First-principles data

| Compound | Symmetry | System | Theory | Remark | Result | observed |
|---|---|---|---|---|---|---|
| Co2P | Fm-3m | - | r2SCAN, harmonic | - | min. optical phonon freq. at Γ (DFT-r2SCAN, neg. if imag.) 315 cm-1; max. phonon frequency at q = 0 (r2SCAN, without NAC) 415 cm-1; lowest r2SCAN phonon frequency at zone-boundary points q = G/2 (negative if imaginary) 182 cm-1; frequency of the leading phonon instability in r²SCAN (negative, 0 if no mode is unstable) 0 cm-1; r²SCAN maximum phonon frequency ω_max 446 cm-1; mean vibrational frequency from the r²SCAN functional 291 cm-1 | - |
| K2ThCl6 | P-62m | - | r2SCAN+rVV10, harmonic | - | min. optical phonon freq. at Γ (DFT-r2SCAN, neg. if imag.) 64 cm-1; max. phonon frequency at q = 0 (r2SCAN, without NAC) 266 cm-1; lowest r2SCAN phonon frequency at zone-boundary points q = G/2 (negative if imaginary) 32 cm-1; frequency of the leading phonon instability in r²SCAN (negative, 0 if no mode is unstable) 0 cm-1; r²SCAN maximum phonon frequency ω_max 270 cm-1; mean vibrational frequency from the r²SCAN functional 148 cm-1 | - |
| ordered Sn0.25Ge0.25Si0.5 | I-42d | - | r2SCAN, harmonic | - | min. optical phonon freq. at Γ (DFT-r2SCAN, neg. if imag.) 86 cm-1; max. phonon frequency at q = 0 (r2SCAN, without NAC) 394 cm-1; lowest r2SCAN phonon frequency at zone-boundary points q = G/2 (negative if imaginary) 67 cm-1; frequency of the leading phonon instability in r²SCAN (negative, 0 if no mode is unstable) 0 cm-1; r²SCAN maximum phonon frequency ω_max 394 cm-1; mean vibrational frequency from the r²SCAN functional 239 cm-1 | - |
| TiRhPt6BeSi | I4mm | - | r2SCAN, harmonic | - | min. optical phonon freq. at Γ (DFT-r2SCAN, neg. if imag.) 63 cm-1; max. phonon frequency at q = 0 (r2SCAN, without NAC) 463 cm-1; lowest r2SCAN phonon frequency at zone-boundary points q = G/2 (negative if imaginary) 29 cm-1; frequency of the leading phonon instability in r²SCAN (negative, 0 if no mode is unstable) 0 cm-1; r²SCAN maximum phonon frequency ω_max 468 cm-1; mean vibrational frequency from the r²SCAN functional 194 cm-1 | - |
| hexagonal Ta2N | P-31m | - | r2SCAN, harmonic | - | min. optical phonon freq. at Γ (DFT-r2SCAN, neg. if imag.) 114 cm-1; max. phonon frequency at q = 0 (r2SCAN, without NAC) 618 cm-1; lowest r2SCAN phonon frequency at zone-boundary points q = G/2 (negative if imaginary) 61 cm-1; frequency of the leading phonon instability in r²SCAN (negative, 0 if no mode is unstable) 0 cm-1; r²SCAN maximum phonon frequency ω_max 631 cm-1; mean vibrational frequency from the r²SCAN functional 296 cm-1 | - |
| K3AlO3 | C2/m | - | r2SCAN, harmonic | - | min. optical phonon freq. at Γ (DFT-r2SCAN, neg. if imag.) 67 cm-1; max. phonon frequency at q = 0 (r2SCAN, without NAC) 760 cm-1; lowest r2SCAN phonon frequency at zone-boundary points q = G/2 (negative if imaginary) -13 cm-1; r²SCAN maximum phonon frequency ω_max 810 cm-1 | - |
| Ba2NbO4 | P4/mmm | - | r2SCAN, harmonic | - | min. optical phonon freq. at Γ (DFT-r2SCAN, neg. if imag.) 47 cm-1; max. phonon frequency at q = 0 (r2SCAN, without NAC) 539 cm-1; lowest r2SCAN phonon frequency at zone-boundary points q = G/2 (negative if imaginary) 28 cm-1; frequency of the leading phonon instability in r²SCAN (negative, 0 if no mode is unstable) 0 cm-1; r²SCAN maximum phonon frequency ω_max 677 cm-1; mean vibrational frequency from the r²SCAN functional 267 cm-1 | - |
| Au | P-3c1 | - | r2SCAN, harmonic | - | min. optical phonon freq. at Γ (DFT-r2SCAN, neg. if imag.) 9 cm-1; max. phonon frequency at q = 0 (r2SCAN, without NAC) 141 cm-1; lowest r2SCAN phonon frequency at zone-boundary points q = G/2 (negative if imaginary) 5 cm-1; frequency of the leading phonon instability in r²SCAN (negative, 0 if no mode is unstable) 0 cm-1; r²SCAN maximum phonon frequency ω_max 147 cm-1; mean vibrational frequency from the r²SCAN functional 83 cm-1 | - |
| Sc4TiO8 | Amm2 | - | r2SCAN, harmonic | - | min. optical phonon freq. at Γ (DFT-r2SCAN, neg. if imag.) 60 cm-1; max. phonon frequency at q = 0 (r2SCAN, without NAC) 721 cm-1; lowest r2SCAN phonon frequency at zone-boundary points q = G/2 (negative if imaginary) 21 cm-1; frequency of the leading phonon instability in r²SCAN (negative, 0 if no mode is unstable) 0 cm-1; r²SCAN maximum phonon frequency ω_max 820 cm-1; mean vibrational frequency from the r²SCAN functional 382 cm-1 | - |
| PdPtBe4 | Pmn2_1 | element: Be | r2SCAN, harmonic | - | min. optical phonon freq. at Γ (DFT-r2SCAN, neg. if imag.) 86 cm-1; max. phonon frequency at q = 0 (r2SCAN, without NAC) 571 cm-1; lowest r2SCAN phonon frequency at zone-boundary points q = G/2 (negative if imaginary) 61 cm-1; frequency of the leading phonon instability in r²SCAN (negative, 0 if no mode is unstable) 0 cm-1; r²SCAN maximum phonon frequency ω_max 594 cm-1; mean vibrational frequency from the r²SCAN functional 333 cm-1 | - |
| CaLa3Rh4O14 | R-3m | - | r2SCAN, harmonic | - | min. optical phonon freq. at Γ (DFT-r2SCAN, neg. if imag.) 45 cm-1; max. phonon frequency at q = 0 (r2SCAN, without NAC) 586 cm-1; lowest r2SCAN phonon frequency at zone-boundary points q = G/2 (negative if imaginary) 54 cm-1; frequency of the leading phonon instability in r²SCAN (negative, 0 if no mode is unstable) 0 cm-1; r²SCAN maximum phonon frequency ω_max 607 cm-1; mean vibrational frequency from the r²SCAN functional 329 cm-1 | - |
| Ba2Nb3O9 | P-3m1 | - | r2SCAN, harmonic | - | min. optical phonon freq. at Γ (DFT-r2SCAN, neg. if imag.) 117 cm-1; max. phonon frequency at q = 0 (r2SCAN, without NAC) 772 cm-1; lowest r2SCAN phonon frequency at zone-boundary points q = G/2 (negative if imaginary) 79 cm-1; frequency of the leading phonon instability in r²SCAN (negative, 0 if no mode is unstable) 0 cm-1; r²SCAN maximum phonon frequency ω_max 811 cm-1; mean vibrational frequency from the r²SCAN functional 320 cm-1 | - |
| Na2N | Immm | - | r2SCAN+rVV10, harmonic | - | min. optical phonon freq. at Γ (DFT-r2SCAN, neg. if imag.) -201 cm-1; max. phonon frequency at q = 0 (r2SCAN, without NAC) 2185 cm-1; lowest r2SCAN phonon frequency at zone-boundary points q = G/2 (negative if imaginary) -303 cm-1; wavenumber of the largest-magnitude imaginary phonon at the r2SCAN level including dispersion interactions (negative by convention, 0 if none) -303 cm-1; r²SCAN maximum phonon frequency ω_max 2186 cm-1 | - |
| ordered Na0.2Li0.8F | Immm | - | r2SCAN, harmonic | - | min. optical phonon freq. at Γ (DFT-r2SCAN, neg. if imag.) -28 cm-1; max. phonon frequency at q = 0 (r2SCAN, without NAC) 623 cm-1; lowest r2SCAN phonon frequency at zone-boundary points q = G/2 (negative if imaginary) -25 cm-1; frequency of the leading phonon instability in r²SCAN (negative, 0 if no mode is unstable) -28 cm-1; r²SCAN maximum phonon frequency ω_max 659 cm-1 | - |
| CoSc3O6 | R-3 | - | r2SCAN, harmonic | - | min. optical phonon freq. at Γ (DFT-r2SCAN, neg. if imag.) 177 cm-1; max. phonon frequency at q = 0 (r2SCAN, without NAC) 684 cm-1; lowest r2SCAN phonon frequency at zone-boundary points q = G/2 (negative if imaginary) 107 cm-1; frequency of the leading phonon instability in r²SCAN (negative, 0 if no mode is unstable) 0 cm-1; r²SCAN maximum phonon frequency ω_max 722 cm-1; mean vibrational frequency from the r²SCAN functional 396 cm-1 | - |
| RbPrZnS3 | Cmcm | - | r2SCAN+rVV10, harmonic | - | min. optical phonon freq. at Γ (DFT-r2SCAN, neg. if imag.) 41 cm-1; max. phonon frequency at q = 0 (r2SCAN, without NAC) 320 cm-1; lowest r2SCAN phonon frequency at zone-boundary points q = G/2 (negative if imaginary) -20 cm-1; frequency of the leading phonon instability in r²SCAN (negative, 0 if no mode is unstable) -20 cm-1; r²SCAN maximum phonon frequency ω_max 332 cm-1 | - |
| CaNiO3 | Cmcm | - | r2SCAN, harmonic | - | min. optical phonon freq. at Γ (DFT-r2SCAN, neg. if imag.) 170 cm-1; max. phonon frequency at q = 0 (r2SCAN, without NAC) 612 cm-1; lowest r2SCAN phonon frequency at zone-boundary points q = G/2 (negative if imaginary) 101 cm-1; frequency of the leading phonon instability in r²SCAN (negative, 0 if no mode is unstable) 0 cm-1; r²SCAN maximum phonon frequency ω_max 657 cm-1; mean vibrational frequency from the r²SCAN functional 393 cm-1 | - |
| Li3Al2(AsO4)3 | Ia-3d | element: Li | r2SCAN, harmonic | - | min. optical phonon freq. at Γ (DFT-r2SCAN, neg. if imag.) -26 cm-1; max. phonon frequency at q = 0 (r2SCAN, without NAC) 959 cm-1; lowest r2SCAN phonon frequency at zone-boundary points q = G/2 (negative if imaginary) -42 cm-1; frequency of the leading phonon instability in r²SCAN (negative, 0 if no mode is unstable) -42 cm-1; r²SCAN maximum phonon frequency ω_max 959 cm-1 | - |
| Ba2LaAuO6 | R-3 | element: Au | r2SCAN, harmonic | - | min. optical phonon freq. at Γ (DFT-r2SCAN, neg. if imag.) 33 cm-1; max. phonon frequency at q = 0 (r2SCAN, without NAC) 687 cm-1; lowest r2SCAN phonon frequency at zone-boundary points q = G/2 (negative if imaginary) 54 cm-1; frequency of the leading phonon instability in r²SCAN (negative, 0 if no mode is unstable) 0 cm-1; r²SCAN maximum phonon frequency ω_max 720 cm-1; mean vibrational frequency from the r²SCAN functional 276 cm-1 | - |
| NaLaZn2O4 | P2_1/c | - | r2SCAN, harmonic | - | min. optical phonon freq. at Γ (DFT-r2SCAN, neg. if imag.) -9 cm-1; max. phonon frequency at q = 0 (r2SCAN, without NAC) 586 cm-1; lowest r2SCAN phonon frequency at zone-boundary points q = G/2 (negative if imaginary) 22 cm-1; r²SCAN maximum phonon frequency ω_max 592 cm-1 | - |
| VS2 | P63/mmc | - | r2SCAN+rVV10, harmonic | relaxed again to a volume 9% larger than its try's | min. optical phonon freq. at Γ (DFT-r2SCAN, neg. if imag.) 31 cm-1; max. phonon frequency at q = 0 (r2SCAN, without NAC) 446 cm-1; lowest r2SCAN phonon frequency at zone-boundary points q = G/2 (negative if imaginary) 21 cm-1; frequency of the leading phonon instability in r²SCAN (negative, 0 if no mode is unstable) 0 cm-1; r²SCAN maximum phonon frequency ω_max 446 cm-1; mean vibrational frequency from the r²SCAN functional 275 cm-1 | VS2 (P-3m1): highest zone-centre phonon 390 cm⁻¹ (powder, 5 K, far-infrared absorption in a CsI pellet) |
| V3Ni2SiO | Fd-3m | - | r2SCAN, harmonic | - | min. optical phonon freq. at Γ (DFT-r2SCAN, neg. if imag.) 159 cm-1; max. phonon frequency at q = 0 (r2SCAN, without NAC) 526 cm-1; lowest r2SCAN phonon frequency at zone-boundary points q = G/2 (negative if imaginary) 107 cm-1; frequency of the leading phonon instability in r²SCAN (negative, 0 if no mode is unstable) 0 cm-1; r²SCAN maximum phonon frequency ω_max 526 cm-1; mean vibrational frequency from the r²SCAN functional 283 cm-1 | - |
| α-ZnP2O6 | C2/c | - | r2SCAN, harmonic | - | min. optical phonon freq. at Γ (DFT-r2SCAN, neg. if imag.) 98 cm-1; max. phonon frequency at q = 0 (r2SCAN, without NAC) 1260 cm-1; lowest r2SCAN phonon frequency at zone-boundary points q = G/2 (negative if imaginary) 58 cm-1; frequency of the leading phonon instability in r²SCAN (negative, 0 if no mode is unstable) 0 cm-1; r²SCAN maximum phonon frequency ω_max 1355 cm-1; mean vibrational frequency from the r²SCAN functional 520 cm-1 | - |
| LaAuAl3 | I4mm | element: Au | r2SCAN, harmonic | - | min. optical phonon freq. at Γ (DFT-r2SCAN, neg. if imag.) 83 cm-1; max. phonon frequency at q = 0 (r2SCAN, without NAC) 343 cm-1; lowest r2SCAN phonon frequency at zone-boundary points q = G/2 (negative if imaginary) 59 cm-1; frequency of the leading phonon instability in r²SCAN (negative, 0 if no mode is unstable) 0 cm-1; r²SCAN maximum phonon frequency ω_max 344 cm-1; mean vibrational frequency from the r²SCAN functional 191 cm-1 | - |